Calculated properties

We ran hybrid DFT (HSE06) on In3AlO6 (R-3) and found that its calculated band-gap energy is 3.38 eV. When silver tetrathioarsenate (Pmn21) is calculated with an optimally tuned hybrid with spin-orbit coupling, the calculated band-gap energy is 1.87 eV. When MgY2BaO5 (Pnma) is calculated with hybrid DFT (HSE06), the calculated band-gap energy is 5.04 eV. When NbCrCa2O6 (P21/c) is calculated with hybrid DFT (HSE06), the calculated band-gap energy is 3.64 eV. We ran HSE06+D3 on PdNa2Se2 (Cmc21) and found that its calculated band-gap energy is 1.58 eV. When ZnCu2SiTe2Se2 (C2) is calculated with DD-r2SCANH with spin-orbit coupling, the calculated band-gap energy is 1.25 eV. When ZrSiPo (P4/nmm) is calculated with DFT (r2SCAN), the calculated band-gap energy is 0.00 eV. We ran DFT (r2SCAN) on ReMo2Nb (F-43m) and found that its calculated band-gap energy is 0.00 eV. We ran hybrid DFT (HSE06) on Ir7VN16 (P1) and found that its calculated band-gap energy is 0.00 eV. We ran DD-RSH-CAM on Ca2Ti3O8 (C2/m) and found that its calculated band-gap energy is 5.86 eV. We ran an optimally tuned hybrid with spin-orbit coupling on GaMg2AgTe4 (I-42m) and found that its calculated band-gap energy is 2.46 eV. When bismuth orthotantalate (Pnna) is calculated with hybrid DFT (HSE06), the calculated band-gap energy is 4.46 eV. When BiTaO4 (P-1) is measured, the band gap is 2.77 eV (powder, UV-visible diffuse reflectance).